Simulation summary

When Zn₂PN₃ in Cmc2₁, no. 36 (temperature: 300, mass of: P, mass: 92.9) is calculated with Boltzmann equation in r²SCAN, with P's mass set to 92.9, the r2SCAN Boltzmann-transport lattice thermal conductivity κ_lat at 300 K, averaged over x, y and z, with the mass of one element artificially changed is 33.37 W/mK, the r2SCAN Boltzmann-transport lattice thermal conductivity κl along the best-conducting direction at 300 K after mass substitution on one element is 37.10 W/mK, the lattice thermal conductivity along the least conductive direction at 300 K (BTE, r2SCAN, one element's atomic mass modified) is 31.07 W/mK, the lattice thermal conductivity anisotropy κ_max/κ_min at 300 K with one element's mass changed (BTE, r2SCAN) is 1.19, the orientationally averaged lattice thermal conductivity κl at 300 K with monoisotopic elements and mass substitution on one species (Peierls–Boltzmann equation, r2SCAN) is 34.48 W/mK and the average frequency-normalised phonon broadening at 300 K from Boltzmann transport in r2SCAN with a modified mass for one element is 1.20 %.
We ran r²SCAN+rVV10 on Y₂CuSe in R3̄m, no. 166 and found that its elastic shear modulus is 36 GPa and its modulus of elasticity in tension is 92 GPa.
When ilmenite AgSbO₃ in R3̄, no. 148 is calculated with HSE06+D3, the computed bandgap is 1.93 eV. In the lab, it shows an optical gap of 2.5 eV (at room temperature, by spectroscopic ellipsometry, on a pressed pellet).
When NaSc₂S₃ in P3̄m1, no. 164 is calculated with r²SCAN, the formation energy from the elements is -2.06 eV per atom.
When Hf2Se in P63/mmc is calculated with G0W0@r²SCAN, the G0W0 electron lifetime at 2 eV is 5.3 fs, the electron inelastic mean free path λ at 2 eV in the G0W0 approximation is 2.2 nm, the electron inelastic mean free path λ at 5 eV in the G0W0 approximation is 0.5 nm, the inelastic lifetime τ of 2 eV holes in the G0W0 approximation is 5.6 fs and the hole λ_inel (2 eV, G₀W₀) is 1.4 nm.
When PdSiS₃ in C2/m, no. 12 is calculated with Meep, on r²SCAN with the gap of HSE06, the wire grid polarizer contrast ratio at 365 nm is 4.4 dB and the WGP transmittance at 365 nm is 89 %.
We ran DD-RSH-CAM with spin-orbit coupling on sphalerite (ZnS) and found that its computed bandgap is 4.10 eV. As measured, it has a band gap of 3.6 eV (sphalerite, at Γ).
We ran r²SCAN on TiCu₂P in I4₁/amd, no. 141 and found that its bulk elastic modulus is 168 GPa.